orthorhombic B3Hf2 (space group Cmcm) was studied in PET-OMat-S (machine-learned potential), where its cell volume per atom equals 11.1 Å3/atom. trigonal AsB4NP2 (space group P3m1) was studied in PET-MAD-S 1.6 (machine-learned potential), where its cell volume per atom equals 10.8 Å3/atom. Within rVV10, rhombohedral AsB3N2 (space group R32) (-0.75% biaxial strain parallel to (0001)) is found to have a cell volume per atom of 13.2 Å3/atom. tetragonal ordered Ba0.8Ca0.2O (space group I4/m) was studied in MACE-MPA-0 (machine-learned potential), where its cell volume per atom equals 20.3 Å3/atom. Within DFT-PBEsol, orthorhombic IrNbSi (space group Imma) is found to have a cell volume per atom of 14.5 Å3/atom. Measurements on IrNbSi (Pnma) find a volume of 14.76 Å³/atom (diffraction). tetragonal CsO4Rb2Re (space group I-42m) was studied in DFT-PBEsol, where its cell volume per atom equals 21.4 Å3/atom. cubic NNbZr3 (space group Pm-3m) was studied in revTPSS, where its cell volume per atom equals 18.0 Å3/atom. Within SevenNet-l3i5 (machine-learned potential), TaNb6Co6 (space group R-3m) (-1.5% biaxial strain in the (10-10) plane) is found to have a cell volume per atom of 14.3 Å3/atom. Within DFT (LDA), tetragonal O4SiSr2 (space group I4/mmm) is found to have a cell volume per atom of 11.6 Å3/atom. Within PBEsol+SOC, B20 PtAl (space group P213) (-1.6% uniaxial strain along [001]) is found to have a cell volume per atom of 14.3 Å3/atom. tetragonal ordered Zr0.5Ti0.5O2 (space group I4_1md) (pressurized to 9 GPa) was studied in PET-OMAD-S+D3(BJ) (machine-learned potential), where its cell volume per atom equals 10.9 Å3/atom. Within DFT-PBEsol, orthorhombic O5SnZn4 (space group Immm) is found to have a cell volume per atom of 11.0 Å3/atom.